Computed values

| Compound | Symmetry | System | Functional | Remark | Result | observed |
|---|---|---|---|---|---|---|
| CF$_4$ | Cmc2$_1$, No. 36 | under 3 GPa pressure | mTASK | - | calculated smallest valence-to-conduction band gap at the same k-point 14.26 eV | - |
| ZnAl$_4$As$_4$Te | R3m, No. 160 | - | r2SCAN0 | - | calculated smallest valence-to-conduction band gap at the same k-point 3.143 eV | - |
| SO$_2$ | Aea2, No. 41 | under 1 GPa pressure | DD-PBE0 | - | calculated smallest valence-to-conduction band gap at the same k-point 7.312 eV | - |
| SnSeTe | - | atomically thin sheet, +1% in-plane biaxial strain | r2SCAN+rVV10 | doubtful: the gap is so narrow that the bands may be crossed or inverted | calculated smallest valence-to-conduction band gap at the same k-point 0.607 eV | - |
| FeSbO$_4$ | I4$_1$md, No. 109 | - | HSE06 | - | calculated smallest valence-to-conduction band gap at the same k-point 3.133 eV; maximum local spin moment 4.171 μB | - |
| CH6N3O4Re | P-1 | at 2 GPa | HSE06+D3(BJ) | - | calculated smallest valence-to-conduction band gap at the same k-point 4.657 eV; optical transition energy (median) 9.617 eV | - |
| Bi$_2$WO$_6$ | Aea2, No. 41 | under biaxial strain of -4.5% in the (001) plane | r2SCANh | - | calculated smallest valence-to-conduction band gap at the same k-point 3.146 eV | - |
| CaPdO$_3$ | P6$_3$/mmc, No. 194 | under 12 GPa pressure | DD-r2SCANH | - | calculated smallest valence-to-conduction band gap at the same k-point 3.512 eV | - |
| MgCdSSe | R3m, No. 160 | uniaxially strained by +0.75% along [0001] | HSE06 | - | calculated smallest valence-to-conduction band gap at the same k-point 2.158 eV; E(ε) − E(0) 0.313 meV atom⁻¹; σ (uniaxial, tension positive) 0.521 GPa | - |
| alpha-cristobalite SiO2 | P41212 | - | HSE06@PBE | - | calculated smallest valence-to-conduction band gap at the same k-point 7.408 eV | SiO2 (P42/mnm): optical gap = 8.75 eV (single crystal, 290 K, optical absorption threshold) |
| WOBr$_4$ | I4, No. 79 | under biaxial strain of -1.5% in the (001) plane | r2SCAN+rVV10 | - | calculated smallest valence-to-conduction band gap at the same k-point 1.231 eV | - |
| Ba$_2$GeF$_8$ | C2/m, No. 12 | - | r2SCAN | - | calculated smallest valence-to-conduction band gap at the same k-point 6.066 eV | - |
| Mg$_3$Cd$_3$Se$_4$Te$_2$ | P3m1, No. 156 | - | r2SCANh | - | calculated smallest valence-to-conduction band gap at the same k-point 1.573 eV | - |
| PbCdSe$_2$ | I$\bar{4}$2d, No. 122 | - | GLLB-SC | - | calculated smallest valence-to-conduction band gap at the same k-point 2.820 eV | - |
| Ba$_4$PbO$_5$ | I4/m, No. 87 | - | BLYP | - | calculated smallest valence-to-conduction band gap at the same k-point 2.731 eV | - |
| triclinic CaGe$_2$O$_5$ | - | under 12 GPa pressure | DD-RSH-CAM | - | calculated smallest valence-to-conduction band gap at the same k-point 7.088 eV | - |